When SrMgZn in P4/nmm, no. 129 is calculated with HSE06, the mean atomic volume is 29.0 Å3/atom.

We ran HSE06 on Ac2O3 in P-3m1, no. 164 (under 4 GPa) and found that its mean atomic volume is 17.5 Å3/atom. When Ac2O3 (P-3m1) at ambient pressure is measured, the volume is 18.16 Å³/atom (diffraction).

When MgO in Fm-3m (+1% uniaxial strain along [111]) is calculated with rigid-ion Morse (force field), the mean atomic volume is 9.6 Å3/atom. When unstrained MgO (Fm-3m) is measured, the volume is 9.34 Å³/atom (300 K, diffraction).

When Sc3Ni2Zn in P4/mmm, no. 123 is calculated with PBEsol, the mean atomic volume is 16.1 Å3/atom.

When magnetite (Fe3O4) in Fd-3m, no. 227 is calculated with r2SCAN+rVV10, the mean atomic volume is 10.7 Å3/atom. When it is measured, the volume is 10.57 Å³/atom (diffraction).

We ran LDA on Y10ZnIn in I4/mmm, no. 139 and found that its mean atomic volume is 27.5 Å3/atom.

When In2BBi3 in Cm, no. 8 is calculated with HSE06, the mean atomic volume is 26.1 Å3/atom.

We ran r²SCAN on BaCF in C2/m, no. 12 (+1.2% (001) biaxial strain) and found that its mean atomic volume is 21.8 Å3/atom.